According to DFT (r2SCAN), tetragonal Zr4PdHg (No. 123) has a formation energy of -0.36 eV atom⁻¹.
According to DFT (r2SCAN), rhombohedral YGaCO (No. 166) (ε_[1-100] = -4.5%, uniaxial) has a static dielectric constant κ of 18.9.
According to LMBJ, monoclinic ZnTeO4 (No. 13) has a calculated direct gap Eg,dir of 3.214 eV.
At the hybrid DFT (HSE06) level, tetragonal CaCu3Si (No. 107) shows a formation energy of -0.20 eV atom⁻¹.
According to DFT (PBEsol), monoclinic Sr3CoO6 (No. 12) has an average DOS within approximately ±0.2 eV of the Fermi level of 0.669 states/eV per atom, a spin polarization ratio near the Fermi energy of -99.23 % and a largest local spin magnetic moment μ_spin of 1.529 μB.
At the DFT (PBEsol) level, cubic LaPdSb (No. 216) (at the lattice parameters of ErPdSb) shows an average nearest-neighbor distance ⟨dNN⟩ of 2.820 Å and an avg. NN distance at the La site (4 neighbors) of 2.820 Å.
At the DFT (PBEsol) level, tetragonal Mg2Zn3O5 (No. 139) (remark: without LO-TO splitting) shows a highest phonon wavenumber at q = 0 (without LO–TO splitting) of 587 cm-1.
At the DFT (r2SCAN) level, monoclinic Tl2HfBr6 (No. 12) shows a calculated band gap Eg of 3.37 eV.
According to hybrid DFT (HSE06), hexagonal MoRu5 (No. 189) has a V/N of 13.5 Å³/atom.
According to DFT (r2SCAN), Ta2NbSi6 (C222) has a ρ(300 K) of 30.7 uOhm cm.
At the DFT (PBEsol) level, tetragonal RhPdZnAl (No. 99) shows a lowest zone-center optical phonon frequency (negative if imaginary) of 126.1 cm-1.
According to DFT (r2SCAN), rhombohedral PdNi2Sn4 (No. 166) (at 16 GPa) has a V/N of 17.1 Å³/atom.
At the DFT (PBEsol) level, MgMn2Se2Te (Imm2) (remark: not the ground state; without LO-TO splitting) shows a highest phonon wavenumber at q = 0 (without LO–TO splitting) of 268 cm-1.
According to DFT (LDA), tetragonal NaTlS (No. 129) has a formation energy of -0.69 eV atom⁻¹.
According to MS-PBEl, tetragonal BeCd3O4 (No. 121) has a formation energy of -1.29 eV atom⁻¹.
At the LDA+U level, rhombohedral SrGeF6 (No. 166) shows a V/N of 11.8 Å³/atom.
According to B3LYP, antifluorite Mg2Ge (No. 225) has a calculated band gap Eg of 1.19 eV. When it is measured, the band gap is 0.54 eV (antifluorite, 298 K, indirect).
According to MS0, trigonal Au2ZnGa2 (No. 164) has an average DOS within approximately ±0.2 eV of the Fermi level of 0.209 states/eV per atom.
At the DFT (PBEsol) level, monoclinic ZnCdSSe (No. 8) shows a calculated direct gap Eg,dir of 1.021 eV. When Cd0.5Zn0.5S0.5Se0.5 (wurtzite, P63mc) is measured, the band gap is 2.43 eV (film, 300 K, optical transmission).
According to DFT (r2SCAN), Sr3Al (P4/mmm) has an in-plane ρλ product of 23.86 10⁻¹⁶ Ω m² and a ρ0 × λ (∥ c) of 16.14 10⁻¹⁶ Ω m².
At the DFT (PBEsol) level, tetragonal BaHfN2 (No. 129) (remark: doubtful: two programs disagree under PBEsol) shows a calculated band gap Eg of 1.09 eV. As measured, BaHfN2 (P4/nmm) has a band gap of 2.17 eV (polycrystal, optical absorption edge).
According to DFT (LDA), tetragonal VRu2Si (No. 123) (remark: without LO-TO splitting) has a highest phonon wavenumber at q = 0 (without LO–TO splitting) of 401 cm-1.
According to hybrid DFT (HSE06), cubic ScCu4In (No. 216) (ε_[001] = +1.6%, uniaxial) has a calculated band gap Eg of 0.00 eV.
According to DFT (r2SCAN), TaMn4Ru (F-43m) (+2% biaxial strain in the (111) plane) has a lattice parameter a of 6.685 Å, a density of 11.17 g/cm^3, an average nearest-neighbor distance ⟨dNN⟩ of 2.440 Å, a smallest first-neighbour distance of manganese of 2.299 Å, a d_max from Mn to its first coordination shell of 2.406 Å and a lattice strain perpendicular to the (111) planes of -1.561 %.